In the lab, PdSn (Pnma) shows a volume of 18.74 Å³/atom (diffraction). We ran PBEsol on PdSn (Cmcm) and found that its cell volume per atom is 18.6 Å3/atom. When alpha-NaFeO2-type HfSrN2 (R-3m, no. 166) is calculated with PBEsol, the cell volume per atom is 14.0 Å3/atom. We ran r²SCAN on MgSrTe2 (R-3m, no. 166) and found that its cell volume per atom is 31.7 Å3/atom. We ran GFN1-xTB (tight binding) on Ga4In3P4As3 (R3m, no. 160) and found that its cell volume per atom is 24.3 Å3/atom. We ran MACE-MPA-0 (machine-learned potential) on B2PSb (P-4m2, no. 115) and found that its cell volume per atom is 14.9 Å3/atom. We ran AM05 on MgRh2PtB (P4/mmm) and found that its cell volume per atom is 13.6 Å3/atom. We ran r²SCAN on RhPdZnAl (P4mm) (+1.5% uniaxial strain along [110]) and found that its cell volume per atom is 13.7 Å3/atom. When NiPt3Fe2 (C2/m, no. 12) is calculated with PET-OMat-S (machine-learned potential), the cell volume per atom is 13.8 Å3/atom. As measured, unstrained YInO3 (P63cm) has a volume of 13.86 Å³/atom (diffraction). When yttrium indate (Pnma, no. 62) (biaxially strained by -1.5% in the (001) plane) is calculated with HSE06, the cell volume per atom is 12.7 Å3/atom. We ran PBEsol on HgAg2SiSTe3 (Cm, no. 8) and found that its cell volume per atom is 28.1 Å3/atom. We ran MACE-MPA-0 (machine-learned potential) on FeLiO6Cl (P312, no. 149) and found that its cell volume per atom is 11.4 Å3/atom. We ran BEEF-vdW on GaTaO4 (C2/m) and found that its cell volume per atom is 12.9 Å3/atom. We ran PET-OMat-S (machine-learned potential) on Al2AuAgO4 (P-6m2, no. 187) (under uniaxial strain of +3% in the [0001] direction) and found that its cell volume per atom is 11.6 Å3/atom. We ran PBEsol on RuK2O2F (P-3m1, no. 164) and found that its cell volume per atom is 13.8 Å3/atom. When Ni5GeAl (P4/mmm) is calculated with r²SCAN, the cell volume per atom is 12.0 Å3/atom. We ran PBEsol on AlBNP (P3m1, no. 156) (at a pressure of 5 GPa) and found that its cell volume per atom is 11.1 Å3/atom. We ran HSE06+D3(BJ) on NS2O (P-1) (at 4 GPa) and found that its cell volume per atom is 15.1 Å3/atom. We ran HSE06 on K2TeBr4I2 (I4/m) and found that its cell volume per atom is 39.0 Å3/atom. When Sn2Pd3Sc2 (R3m, no. 160) is calculated with OFR2, the cell volume per atom is 18.9 Å3/atom. When Rh2PtNiAl4 (R-3m) is calculated with r²SCAN, the cell volume per atom is 13.2 Å3/atom. When HfVSe2Te2 (P-6m2) is calculated with r2SCAN+rVV10, the cell volume per atom is 25.4 Å3/atom. We ran vdW-DF3-opt1 on AgLiB2Se4 (I-4, no. 82) and found that its cell volume per atom is 18.1 Å3/atom. We ran PET-OMat-S (machine-learned potential) on Sn2CdPb2S5 (R-3m, no. 166) and found that its cell volume per atom is 24.9 Å3/atom. When SnPbS2 (C2/m, no. 12) is calculated with SOGGA11, the cell volume per atom is 24.4 Å3/atom. When ordered Mg0.75Hg0.25Te (P-43m, no. 215) (at a pressure of 4 GPa) is calculated with HSE06, the cell volume per atom is 31.2 Å3/atom. We ran HISS on Au7RhTi4 (C2/m, no. 12) and found that its cell volume per atom is 17.0 Å3/atom. When AlNb2 (I4/mmm, no. 139) is calculated with MACE-MPA-0 (machine-learned potential), the cell volume per atom is 17.4 Å3/atom. We ran HSE06 on Ga4N2AsSb (P3m1, no. 156) and found that its cell volume per atom is 17.6 Å3/atom. When Al2MoFe3 (P3m1, no. 156) is calculated with r²SCAN, the cell volume per atom is 13.2 Å3/atom. We ran HSE06 on WMoLa2N6 (Pm, no. 6) and found that its cell volume per atom is 13.0 Å3/atom. When Ba3Be3As2PH3 (R3) is calculated with PET-OMAD-S (machine-learned potential), the cell volume per atom is 17.5 Å3/atom. When BiNaK2 (P63/mmc, no. 194) (biaxially strained by -2% in the (0001) plane) is calculated with HSE06, the cell volume per atom is 38.7 Å3/atom.